{"formula": "Cu2Co2PtIr", "sg": "No. 156", "case": "uniaxial strain ∥ [0001]: +1.5%", "xc": "AM05", "magnetic moment per atom [Bohr magnetons per atom]": 0.66}
{"formula": "rock-salt PbSe", "sg": "Fm-3m", "xc": "MACE-MPA-0 (machine-learned potential)", "atomic volume [Å³/atom]": 30.2, "experiment": "volume 28.67 Å³/atom (298 K, diffraction)"}
{"formula": "WO3", "sg": "Cmcm", "case": "+2.4% biaxial strain in the (010) plane", "xc": "PET-OMAD-S (machine-learned potential)", "strain energy [meV per atom]": 15.95, "average in-plane stress (σ_xx + σ_yy)/2 (tensile > 0) [GPa]": 7.571}
{"formula": "chalcopyrite MgSiP2", "sg": "I-42d", "case": "+3% biaxial strain in the (001) plane", "xc": "PBE", "remark": "doubtful", "static k value": 11.9}